Calculated properties

## Sc3MoRu4 [P4/mmm]
r²SCAN results
volume: 15.9 Å³/atom

## hexagonal SrAuSi [P-6m2, No. 187]
rSCAN results
volume: 24.6 Å³/atom

## orthorhombic CdHgZnTe3 [Pmm2, No. 25]
Stillinger-Weber (force field) results
volume: 31.9 Å³/atom

## rhombohedral In5N2P2As [R3m, No. 160], (0001) biaxial strain, ε = +0.8%
PET-MAD-S 1.6 (machine-learned potential) results
volume: 22.0 Å³/atom

## tetragonal Al2SiSe [I-42d, No. 122]
PET-OMat-S (machine-learned potential) results
volume: 23.9 Å³/atom

## cubic NaLiO [F-43m, No. 216]
SOGGA results
volume: 11.4 Å³/atom

## orthorhombic PtH2Br2 [Cmmm, No. 65]
rVV10 results
volume: 18.3 Å³/atom

## cubic Ir7Ga [Fm-3m, No. 225]
r²SCAN results
volume: 14.2 Å³/atom

## rhombohedral ordered Cd0.5Hg0.5Se0.5Te0.5 [R3m, No. 160], (0001) biaxial strain, ε = +3%
GGA-PBEsol results
volume: 32.5 Å³/atom

## tetragonal InGa2Al3P6 [P-4m2, No. 115]
PET-OMAD-S (machine-learned potential) results
volume: 21.1 Å³/atom

## rhombohedral LaYCu2O6 [R32, No. 155]
WC results
volume: 11.0 Å³/atom

## GaAl2PAs2 [P3m1]
GGA-PBEsol results
volume: 22.0 Å³/atom

## KNaLi2Be4Sb4 [C2/m]
r²SCAN results
remark: doubtful: this method may have relaxed the cell to another structure than the given one
volume: 21.4 Å³/atom

## Heusler TiCo2Si
GGA-PBEsol results
volume: 11.5 Å³/atom

## monoclinic KBaGaO3 [C2/m, No. 12]
r²SCAN results
volume: 18.8 Å³/atom

## hexagonal PdZn3 [P63/mmc, No. 194]
r²SCAN results
volume: 13.9 Å³/atom

## Sn2F3I [Cmcm]
GGA-PBEsol results
volume: 21.9 Å³/atom
measured: volume = 22.97 Å³/atom (diffraction)

## SrGeAs2O8 [C2/m]
mBEEF results
volume: 13.4 Å³/atom

## CdZn2STe2 [I-4m2], -3% uniaxial strain along [001]
Stillinger-Weber (force field) results
volume: 26.8 Å³/atom

## orthorhombic Ba4Pd2CuAuP4 [Imm2, No. 44]
r²SCAN results
volume: 24.5 Å³/atom

## tetragonal Ba4ZnO5 [I4, No. 79]
HSE results
volume: 19.2 Å³/atom

## monoclinic CaLaAgSe3 [P21/m, No. 11]
GGA-PBEsol results
volume: 25.1 Å³/atom

## β-magnesium silver antimonide [P4/nmm, No. 129], (100) biaxial strain, ε = +1.5%
GGA-PBEsol results
volume: 22.0 Å³/atom
measured: unstrained MgAgSb (I-4c2): volume = 22.27 Å³/atom (diffraction)

## zinc-blende Si0.5Ge0.5, +1% uniaxial deformation along [110]
GFN1-xTB (tight binding) results
volume: 23.3 Å³/atom